CaAl2S4 (space group I-4); hybrid DFT (HSE06); calculated band gap: 5.13 eV [experiment: CaAl2S4 (Fddd): band gap = 4.83 eV (single crystal, 13 K, optical absorption)]
Cr₂MnP (space group I4̄2m); DFT (PBE); calculated band gap: 0.00 eV
AcPdBi (space group F-43m); hybrid DFT (HSE06); calculated band gap: 0.17 eV
RbHgBr3 (space group P4/mmm); hybrid DFT (HSE06); calculated band gap: 1.77 eV
RbAlF4 (space group P4/mbm); hybrid DFT (HSE06); calculated band gap: 9.52 eV
F₆HgK₂Pd (space group Fm3̄m); hybrid DFT (HSE06); calculated band gap: 2.40 eV
B₂O₅Si (space group Fdd2), spin-paired calculation; DFT (PBE); calculated band gap: 6.02 eV
F₅Y (space group Cmmm); DFT (PBE); calculated band gap: 2.76 eV
KNa₂O₄V (space group I4̄2m), start: r²SCAN; GW (G₀W₀@r²SCAN); calculated band gap: 6.87 eV
BaF₂ (space group P2₁/m); hybrid DFT (HSE06); calculated band gap: 7.91 eV [experiment: BaF2 (phase not stated): band gap = 10.75 eV (4.2 K, direct, from n = 1, 2 exciton series extrapolation, exciton series in ε2)]
Cr₃Pt (space group Pm3̄n); DFT (PBE); calculated band gap: 0.00 eV
GeO2 (space group C2/m); hybrid DFT (HSE06); calculated band gap: 3.83 eV [experiment: GeO2 (rutile, P42/mnm): band gap = 4.68 eV]
AgInS₂ (space group Pna2₁); DD-RSH-CAM with spin-orbit coupling; calculated band gap: 2.09 eV [experiment: band gap = 1.98 eV (300 K, polarized electroreflectance)]
KBaAs (space group P63/mmc), start: r²SCAN; GW (G₀W₀@r²SCAN); calculated band gap: 1.42 eV
K2Ti5O8N2 (space group Cm); r²SCAN+rVV10; calculated band gap: 2.35 eV
Bi₂PbRb₂Sr₄ (space group I4/mmm); hybrid DFT (HSE06); calculated band gap: 0.74 eV
I₂O₆Sr (space group P3̄); an optimally tuned hybrid with spin-orbit coupling; calculated band gap: 6.10 eV
Cs₂Te₃ (space group Cmc2₁); hybrid DFT (HSE06); calculated band gap: 1.17 eV
Al₂BeRh₂ (space group P4/nmm); DFT (r2SCAN); calculated band gap: 0.00 eV
RaBa3Nb2O9 (space group P321); TASK; calculated band gap: 4.25 eV
AsCrNi (space group Pnma); DFT (PBE); calculated band gap: 0.00 eV
AlBe₂Cl₂F₅ (space group C2/m); hybrid DFT (HSE06); calculated band gap: 7.86 eV
AlCl₆Y (space group P312); r²SCANh; calculated band gap: 5.77 eV
α-AlHO₂; r²SCAN+rVV10; calculated band gap: 6.63 eV
B₂GdKPt₆ (space group P6/mmm); DFT (r2SCAN); calculated band gap: 0.00 eV
PtSi₃Y (space group Cmmm); DFT (r2SCAN); calculated band gap: 0.00 eV
F₂H₂Na₂O₁₀S₃ (space group C2); DD-r²SCANH; calculated band gap: 11.37 eV
Ba₂ClInS₃ (space group Cmc2₁); DFT (r2SCAN); calculated band gap: 3.08 eV
BeSiTi (space group P6₃/mmc); hybrid DFT (HSE06); calculated band gap: 0.00 eV
KSbF6 (space group Ccce); DD-r²SCANH with spin-orbit coupling; calculated band gap: 12.34 eV
Cs₂O₅Ti₂ (space group C2/m); hybrid DFT (HSE06); calculated band gap: 5.18 eV
P₂Si (space group P4̄2m); DFT (r2SCAN); calculated band gap: 0.00 eV [experiment: P2Si (Pnma): optical gap = 2.06 eV (5.5 K, A-exciton photoluminescence)]